{"compound": "CdMgSSe(11-20) surface", "space_group": "R3m, No. 160", "system": "8.4 Å thick layer", "method": "revPBE+D3(BJ)", "theoretical smallest valence-to-conduction band gap at the same k-point [eV]": 2.272}
{"compound": "Ga3AlP2As2", "space_group": "Cm, No. 8", "method": "HSE06@PBE", "theoretical smallest valence-to-conduction band gap at the same k-point [eV]": 1.816}
{"compound": "PbCdSSe(11-20) surface", "space_group": "R3m, No. 160", "system": "6.1 Å thick layer", "method": "HSE06@PBE", "theoretical smallest valence-to-conduction band gap at the same k-point [eV]": 2.719}
{"compound": "MgGeP2(110) surface", "space_group": "I-42d, No. 122", "system": "4.1 Å thick layer", "method": "r²SCAN", "theoretical smallest valence-to-conduction band gap at the same k-point [eV]": 1.680, "measured": "bulk MgGeP2 (sphalerite, F-43m): band gap 2.0 eV"}
{"compound": "rocksalt CaSe(001) surface", "system": "14.7 Å thick layer", "method": "HSE06@PBE", "theoretical smallest valence-to-conduction band gap at the same k-point [eV]": 3.204, "measured": "bulk CaSe (NaCl structure, Fm-3m): smallest direct gap 4.9 eV (2 K, at X)"}
{"compound": "orthorhombic MgGeN2(100) surface", "space_group": "Pna2_1, No. 33", "system": "13.7 Å thick layer", "method": "PBE0@PBE", "theoretical smallest valence-to-conduction band gap at the same k-point [eV]": 3.465, "measured": "MgGeN2 (Pna21): band gap 4.28 eV (film, optical transmittance)"}
{"compound": "MgCdZn3Se5", "space_group": "Imm2, No. 44", "method": "HSEsol", "theoretical smallest valence-to-conduction band gap at the same k-point [eV]": 2.167}
{"compound": "CuI", "space_group": "P3m1, No. 156", "system": "2D sheet, 3 ML", "method": "HSE", "theoretical smallest valence-to-conduction band gap at the same k-point [eV]": 3.077, "measured": "bulk CuI (zincblende, F-43m): band gap 3.12 eV (direct, T up to about 10 K)"}
{"compound": "wurtzite AlSb", "space_group": "P63mc", "method": "HSE06@PBE", "theoretical smallest valence-to-conduction band gap at the same k-point [eV]": 1.496, "measured": "AlSb (sphalerite, F-43m): smallest direct gap 2.38 eV"}
{"compound": "epsilon-InSe", "space_group": "P-6m2", "system": "sheet, 3 layers", "method": "optB86b-vdW", "theoretical smallest valence-to-conduction band gap at the same k-point [eV]": 0.822, "measured": "InSe (P-6m2): optical gap 1.9 eV (film, 2 layers, 300 K, photoluminescence)"}
{"compound": "hexagonal CdS(11-20) surface", "system": "10.5 Å thick layer", "method": "r²SCAN", "theoretical smallest valence-to-conduction band gap at the same k-point [eV]": 2.111, "measured": "bulk CdS (P63mc): band gap 2.4 eV (295 K)"}
{"compound": "galena (PbS)", "space_group": "Fm-3m, No. 225", "method": "AM05", "theoretical smallest valence-to-conduction band gap at the same k-point [eV]": 0.304, "measured": "smallest direct gap 0.41 eV (rocksalt, 300 K)"}
{"compound": "InGaAl2P4", "space_group": "R3m, No. 160", "method": "HSE06+D3(BJ)", "theoretical smallest valence-to-conduction band gap at the same k-point [eV]": 2.224}
{"compound": "ordered MgS0.5Se0.5(110) surface", "space_group": "P4/mmm, No. 123", "system": "5.3 Å thick layer", "method": "GGA-PBEsol", "theoretical smallest valence-to-conduction band gap at the same k-point [eV]": 2.889}
{"compound": "MgCd2PAs(11-20) surface", "space_group": "P3m1, No. 156", "system": "8.4 Å thick layer", "method": "HSE06@PBE", "theoretical smallest valence-to-conduction band gap at the same k-point [eV]": 0.638}
{"compound": "2H-WTe2", "space_group": "P63/mmc", "method": "GGA-PBE", "theoretical smallest valence-to-conduction band gap at the same k-point [eV]": 0.987}